tetragonal Cu6TaVZn4 [I4/mmm], pressure: 15 GPa | DFT-PBEsol | lowest optical phonon frequency at Γ (imaginary shown as negative) 99.68 cm^-1
tetragonal Pd8STe [P-4] | DFT (r2SCAN) | volume 16.0 Å^3/atom
orthorhombic BeCdO2 [Pmn2_1] | r2SCAN+D3(BJ) | static relative permittivity 12.1
orthorhombic Ni4SiY [Cmmm] | r2SCAN+rVV10 | density of electronic states g(E) within roughly 0.2 eV on either side of the Fermi level 0.585 states/eV per atom
SrPd2P4 [I4/mmm] | DFT (LDA) | density of electronic states g(E) within roughly 0.2 eV on either side of the Fermi level 0.177 states/eV per atom
monoclinic Ba3In4SrZn4 [Pm] | DFT (r2SCAN) | ΔH_f -0.42 eV per atom
Sc4In3GaO12 [P-1] | MACE-MPA-0 (machine-learned potential) | polycrystalline shear modulus in the Voigt-Reuss-Hill approximation 46.97 GPa | Hill Young's modulus E_H 127.3 GPa | Poisson's ratio (Voigt–Reuss–Hill average) 0.356 | speed of sound (longitudinal, polycrystalline) 6.168 km s⁻¹ | isotropic aggregate V_S 2.919 km s⁻¹ | Θ_D (elastic) 429.0 K
SbAs3O4F4 [P1] | HSE06+BSE | binding energy E_b of the lowest-energy direct exciton 0.964 eV | lowest dipole-allowed exciton energy 4.245 eV | real part of the complex refractive index at 589 nm with excitonic effects 1.993
tetragonal Mg2ScSn [P4/mmm] | PET-OMAD-S (machine-learned potential) | lowest optical phonon frequency at Γ (imaginary shown as negative) 145.5 cm^-1
orthorhombic IrMnNiPt [Pmmm] | hybrid DFT (HSE06) | total magnetic moment per atom 1.51 μB per atom
tetragonal Al2Pt4ScTi [P4/mmm], in the unit cell of ScTiNi4Al2 | hybrid DFT (HSE06) | density of electronic states g(E) within roughly 0.2 eV on either side of the Fermi level 0.396 states/eV per atom
rhombohedral MgS2Sn [R-3m], pressure: 2 GPa | DFT (r2SCAN) | lattice parameter a 3.841 Å | lattice constant c 38.72 Å | calculated density 4.172 g/cm³ | mean distance to the closest neighbouring atom 2.708 Å | mean S-site bond distance (CN = 6) 2.746 Å
trigonal Ga3InSTe3 [P3m1], biaxially strained by +2% in the (0001) plane | PET-OMAD-S+D3(BJ) (machine-learned potential) | lowest optical phonon frequency at Γ (imaginary shown as negative) 23.58 cm^-1
orthorhombic BiCdPSi [I2_12_12_1], -1.2% axial strain in the [010] direction | hybrid DFT (HSE06) | volume 26.5 Å^3/atom
monoclinic SSe2 [C2] | rVV10 (remark: doubtful: it relaxed to a cell whose proportions differ from the given one's by over 8%) | theoretical energy band gap 0.94 eV
Ba2Zn2SiSn [P-6m2] | DFT (r2SCAN) | bulk resistivity × MFP, c direction 141.4 10⁻¹⁶ Ω m²
hexagonal Ge2Hf6Ni [P-62m], +0.5% axial strain in the [0001] direction | r2SCAN+SOC | density of electronic states g(E) within roughly 0.2 eV on either side of the Fermi level 0.824 states/eV per atom | strain energy 0.112 meV per atom | σ (uniaxial, tension positive) 0.422 GPa
ZnCdSn3O8 [Cm], +1.5% uniaxial strain along [010] | DFT-PBEsol (remark: without LO-TO splitting) | top zone-centre optical mode 644 cm^-1
cubic Au4BiSb3Sr4 [P-43m] | hybrid DFT (HSE06) | ΔH_f -0.81 eV per atom
SnSe2 [Fdd2] | DFT-PBEsol | volume 33.7 Å^3/atom; vs measured: SnSe2 (P-3m1): volume = 25.73 Å³/atom (diffraction)
NbMo2Si6 [C222], +1% biaxial strain in the (001) plane | SevenNet-0 (machine-learned potential) | volume 14.1 Å^3/atom
tetragonal PdPt5Sn2 [I4/mmm] | revTPSS | density of electronic states g(E) within roughly 0.4 eV on either side of the Fermi level 0.337 states/eV per atom
tetragonal H2I4KTl [I422] | DFT-PBEsol | bulk elastic modulus 13 GPa
tetragonal As2Rh3 [P-4m2] | hybrid DFT (HSE06) | density of electronic states g(E) within roughly 0.4 eV on either side of the Fermi level 0.352 states/eV per atom | highest zone-center phonon frequency of the computed cell 275.6 cm^-1
PbS2 [Pnnm] | DFT-PBEsol | volume 27.3 Å^3/atom
rhombohedral CdCs2K2P2 [R-3m] | DFT-PBEsol | bulk elastic modulus 16 GPa
Sr2MgBN3 [P4/mmm] | DFT-PBEsol | ΔH_f -0.86 eV per atom
tetragonal Pb2SSe [I4_1/amd] | SCAN | volume 27.7 Å^3/atom
hexagonal Sc2SeTe [P-6m2] | HSEsol | theoretical energy band gap 0.00 eV
Sr2Al3 [Fdd2] | hybrid DFT (HSE06) | volume 28.0 Å^3/atom
orthorhombic S2Sc2Se [Fdd2] | DFT (r2SCAN) (remark: doubtful) | electron effective mass m* 0.47 m0
TiAg2 [P6/mmm] | AM05 (remark: doubtful: it includes the strain energy of another functional's geometry) | relative energy E_rel (reference: P4/nmm structure) 92.44 meV per atom